Calculated properties

Within vdW-DF3-opt1, monoclinic WCoRu3 (Cm, No. 8) is found to have a density of states within about 0.2 eV of the Fermi level of 0.989 states/eV per atom.

hexagonal BaGe3O4 (P-62c, No. 190) (in the unit cell of BaSn3O4) was studied in WC, where its mean electron mass equals 0.39 electron masses.

Within DFT (PBEsol), NpAl3 (Pm-3m) (+1.5% uniaxial strain along [110]) (remark: not the ground state) is found to have a density of states within about 0.2 eV of the Fermi level of 1.900 states/eV per atom, a mean Fermi velocity of 1.236 10⁵ m/s, a spin polarisation near the Fermi level of 72.61 %, a largest spin moment on one atom of 3.322 μB, an energy relative to the unstrained cell of 2.028 meV/atom and a uniaxial stress, positive in tension of 2.152 GPa. Measurements on unstrained NpAl3 (AuCu3 type, Pm-3m) find an ordered moment of 1.2 μB (for Np, neutron diffraction or Mössbauer).

trigonal GeSi2 (P-3m1, No. 164) ((0001) in-plane biaxial strain of +1.2%) was studied in r²SCAN0, where its calculated band gap equals 1.53 eV.

Within PET-OMat-S (machine-learned potential), monoclinic Ta2Nb2C5 (Cm, No. 8) ((001) in-plane biaxial strain of -2.4%) is found to have an energy relative to the unstrained cell of 25.78 meV/atom and a mean in-plane stress, positive in tension of -14.57 GPa.

Within r2SCAN meta-GGA, trigonal RuAgF6 (P-31c, No. 163) (external pressure of 5 GPa) is found to have a volume of 12.7 Å³ per atom.

Within HSE06 hybrid DFT, orthorhombic Fe5Co6In (Immm, No. 71) (remark: doubtful: it includes the strain energy of another functional's geometry) is found to have an energy of formation of -0.30 eV per atom.

Within r2SCAN meta-GGA, orthorhombic HfRuGe (Ima2, No. 46) is found to have an energy of formation of -0.82 eV per atom.

Rh3PtCu3 (R3m) was studied in SevenNet-l3i5 (machine-learned potential), where its energy of formation equals 0.02 eV per atom.

Within PET-MAD-S 1.6 (machine-learned potential), TiNb6Au (Amm2) is found to have a shear modulus (Hill average) of 42.26 GPa, a Young's modulus (Hill average) of 115.2 GPa, a Poisson's ratio (Hill average) of 0.363, a longitudinal speed of sound in a polycrystal of 4.586 km/s, a transverse speed of sound in a polycrystal of 2.126 km/s and an elastic Debye temperature of 273.0 K.

cubic Pt7Sn (Fm-3m, No. 225) was studied in PET-OMat-S (machine-learned potential), where its lowest optical phonon at the zone centre (negative if imaginary) equals 50.55 cm⁻¹.

tetragonal Gd2Au2In (P4/mbm, No. 127) was studied in HSE06 hybrid DFT, where its density of states within about 0.2 eV of the Fermi level equals 0.401 states/eV per atom, its spin polarisation near the Fermi level equals -11.89 % and its largest spin moment on one atom equals 7.208 μB.

Within HSE06 hybrid DFT, β-tin(II) sulfide ((001) in-plane biaxial strain of +2%) is found to have a volume of 25.2 Å³ per atom. Experimentally, unstrained SnS (Pnma) has a volume of 24.54 Å³/atom (diffraction).

Within DFT (PBEsol), trigonal Mg5SnS4Te2 (P3m1, No. 156) (in the unit cell of Mg5ZnS4Te2) is found to have a calculated band gap of 1.10 eV.

Mn3Sn (Pm-3m) was studied in TM (remark: not the ground state), where its net moment equals 1.72 μB per atom.

MnCr2SiSe6 (R3) was studied in TM, where its net moment equals 1.10 μB per atom.

hexagonal Ca3PdGa3Ge2 (P-62m, No. 189) ((0001) in-plane biaxial strain of +1%) was studied in DFT (PBEsol), where its density of states within about 0.2 eV of the Fermi level equals 0.305 states/eV per atom, its energy relative to the unstrained cell equals 1.185 meV/atom and its mean in-plane stress, positive in tension equals 1.216 GPa.

tetragonal Hf4RuRh (P4/mmm, No. 123) was studied in r2SCAN meta-GGA (remark: doubtful), where its lattice constant c equals 10.49 Å.

Within HLE17, tetragonal VS2 (vanadium disulfide) (P4_2/mnm, No. 136) is found to have a density of states within about 0.2 eV of the Fermi level of 0.910 states/eV per atom.

Within DFT-LDA, tetragonal BaCdO2 (P4/mmm, No. 123) is found to have an energy of formation of -1.90 eV per atom.

Rh (Fm-3m) (-2% biaxial strain in the (110) plane) was studied in AM05, where its volume equals 13.0 Å³ per atom. In experiments on unstrained Rh (Fm-3m), the volume is 13.75 Å³/atom (diffraction).

orthorhombic SrPb4Se4S (Immm, No. 71) ((100) in-plane biaxial strain of -1%) was studied in HSE06 hybrid DFT, where its lattice constant a equals 4.384 Å, its lattice constant b equals 6.078 Å, its lattice constant c equals 21.56 Å, its density equals 7.310 g/cm³, its mean distance to the nearest neighbour equals 3.034 Å and its shortest distance from Se to its first shell of neighbours equals 3.040 Å.

Within TPSS, hcp magnesium metal ((0001) in-plane biaxial strain of +2%) (remark: doubtful) is found to have a density of states within about 0.2 eV of the Fermi level of 0.391 states/eV per atom.

rhombohedral Sc2C3N6 (R-3c, No. 167) (external pressure of 5 GPa) was studied in HSE06 hybrid DFT, where its calculated smallest direct gap equals 4.755 eV.

cubic Y2Si2O7 (yttrium pyrosilicate) (Fd-3m, No. 227) (uniaxial strain ε = -0.5% along [110]) was studied in HSE06 hybrid DFT, where its calculated smallest direct gap equals 6.798 eV.

orthorhombic BSc3N4 (Imm2, No. 44) was studied in GAM, where its volume equals 12.7 Å³ per atom.

orthorhombic HfPd5 (Cmmm, No. 65) was studied in HSE06 hybrid DFT, where its density of states within about 0.2 eV of the Fermi level equals 0.213 states/eV per atom.

Within HSE06+D3, monoclinic C7H6P2 (P2_1, No. 4) is found to have a calculated band gap of 3.09 eV.

Rb2PtC6N6 (P-31m) was studied in DFT (PBEsol), where its bulk modulus equals 15 GPa.

Within DD-PBE0, Cs3NaNb4O12 (Im-3m) is found to have a calculated band gap of 2.40 eV.

cubic SrTiIrGa (F-43m, No. 216) was studied in PET-OMAD-S (machine-learned potential) (remark: without LO-TO splitting), where its top optical phonon equals 212 cm⁻¹.

Sn3SeTe2 (P-3m1) (on the lattice of Pb3SeTe2) was studied in r2SCAN meta-GGA (remark: without LO-TO splitting), where its top optical phonon equals 127 cm⁻¹.